First-principles data

Crystal; Space group; Case; Method; Result; experiment
half-Heusler LuAuSn; -; -; GGA-PBE; V/N 24.6 Å³/atom; volume 23.58 Å³/atom (diffraction)
CaCu2O4; P-1, no. 2; -; r2SCAN meta-GGA; magnetic moment 0.00 Bohr magnetons per atom; -
Zr2O3 (dizirconium trioxide); Pnma, no. 62; spin-unpolarized; GGA-PBE; "D_calc 6.74 g/cc; atomisation energy per atom 7.37 eV per atom; total density of states (TDOS) at EF 0.34 per eV per atom"; -
Zn(SCN)2; I-4, no. 82; -; r2SCAN meta-GGA; "D_calc 2.08 g/cc; energy relative to competing phases 284 meV/atom; atomisation energy per atom 4.60 eV per atom"; -
CeYAl2O6; Pmc21; -; GGA-PBE; formation energy per atom -3.22 eV per atom; -
Tl2SnAs2S6; P-3, no. 147; -; rev-vdW-DF2; "D_calc 5.12 g/cc; energy relative to competing phases -12 meV/atom"; density 5.24 g/cm³ (erniggliite, X-ray density)
Na2BeB2O5; C2/c, no. 15; -; r2SCAN meta-GGA; calculated lowest direct bandgap 5.67 eV; -
CsZrBr3; P-6m2, no. 187; -; r2SCAN+rVV10; "max. atomic moment 0.53 μ_B; volume magnetization μ0M 0.00 T; ferromagnetic stabilization energy relative to the lowest competing magnetic order -6 meV per magnetic atom"; -
TlLuO2; R-3m, no. 166; -; HSE06 hybrid DFT; calculated lowest direct bandgap 2.14 eV; -
Ba2HfSnO6; P4/mmm, no. 123; -; G0W0@r2SCAN; calculated difference between the direct and fundamental G0W0 band gaps without excitonic effects 0.06 eV; -
Rb2OSeCl4; Cmcm, no. 63; -; r2SCAN+rVV10; magnetic moment 0.00 Bohr magnetons per atom; -
TlYTe2; R-3m, no. 166; -; r2SCAN with spin-orbit coupling; "VB-edge spin splitting Δv from r2SCAN 0.000 meV; αR (VBM, r2SCAN) 0.00 eV Å; r2SCAN spin splitting at the conduction band minimum 0.000 meV; CBM Rashba splitting parameter calculated with r²SCAN 0.00 eV Å; ΔE_valley (VBM, r2SCAN) 0.000 meV"; -
Cs3PO4; P21/m; -; r2SCAN meta-GGA; "D_calc 4.68 g/cc; energy relative to competing phases -174 meV/atom; atomisation energy per atom 4.44 eV per atom"; -
Mg2CoF6; P42/mnm; double counting: following, kelvin: 600; PBEsol+DMFT at 600 K, paramagnetic; "Eg (DMFT, paramagnetic) 7.2 eV; largest long-lived local moment of the paramagnet along a single axis from dynamical mean-field theory 2.9 μ_B; max. local √⟨m_z²⟩ (DMFT) 2.95 μ_B"; -
RbScHfO4; C2/m, no. 12; -; HSE06 hybrid DFT; V/N 15.1 Å³/atom; -
ZrCo5; F-43m; -; GGA-PBE; "D_calc 8.43 g/cc; energy relative to competing phases 38 meV/atom; atomisation energy per atom 5.37 eV per atom; total density of states (TDOS) at EF 0.95 per eV per atom"; -
CsRbO; Pnma; -; HSE06 hybrid DFT; calculated lowest direct bandgap 2.44 eV; -
B2O3 (boric oxide); Fdd2, no. 43; -; r2SCAN meta-GGA; V/N 10.7 Å³/atom; B2O3 (P3121): volume 9.05 Å³/atom (diffraction)
Na5AlSi2O8; C2; -; r2SCAN meta-GGA; "D_calc 2.73 g/cc; energy relative to competing phases 42 meV/atom; atomisation energy per atom 5.14 eV per atom"; -
KCrO2F3; Pmm2, no. 25; -; r2SCAN+rVV10; "D_calc 2.75 g/cc; energy relative to competing phases 207 meV/atom; atomisation energy per atom 4.12 eV per atom"; -
CeTaO4 (cerium orthotantalate); P2/c, no. 13; -; GGA-PBE; "D_calc 7.77 g/cc; energy relative to competing phases -40 meV/atom; atomisation energy per atom 7.32 eV per atom"; -
RbTlCl4; I41/a; -; r2SCAN meta-GGA; formation energy per atom -1.38 eV per atom; -
NbBr4 (niobium(IV) bromide); C2/m, no. 12; -; HSE06+D3; formation energy per atom -0.96 eV per atom; -
Cs2NaGaP2; Ibam, no. 72; -; r2SCAN+rVV10; bulk elastic modulus 24 GPa; -
Cs2AuSb; Fm-3m, no. 225; -; GGA-PBE; formation energy per atom 0.00 eV per atom; -
PbMn2O4; P21/m; -; r2SCAN+U+rVV10; "max. atomic moment 3.31 μ_B; volume magnetization μ0M 0.00 T; ferromagnetic stabilization energy relative to the lowest competing magnetic order -46 meV per magnetic atom"; -
ZrVSe4; P2/m, no. 10; -; r2SCAN meta-GGA; "D_calc 5.26 g/cc; energy relative to competing phases 73 meV/atom; atomisation energy per atom 4.57 eV per atom; total density of states (TDOS) at EF 0.25 per eV per atom"; -
LuRuO4; Pca21, no. 29; -; r2SCAN meta-GGA; "max. atomic moment 1.35 μ_B; volume magnetization μ0M 0.00 T; ferromagnetic stabilization energy relative to the lowest competing magnetic order -86 meV per magnetic atom"; -
RbAlO2; Cmce; -; r2SCAN meta-GGA; "D_calc 3.60 g/cc; energy relative to competing phases 41 meV/atom"; -
BaAgP; P-6m2, no. 187; -; r2SCAN+rVV10; V/N 25.8 Å³/atom; BaAgP (P63/mmc): volume 25.76 Å³/atom (diffraction)
K2SnBi2; Ibam, no. 72; -; r2SCAN+rVV10; "D_calc 4.94 g/cc; energy relative to competing phases 41 meV/atom; atomisation energy per atom 2.44 eV per atom"; -
CrMoCl6; P-31m, no. 162; -; r2SCAN+U; V/N 26.8 Å³/atom; -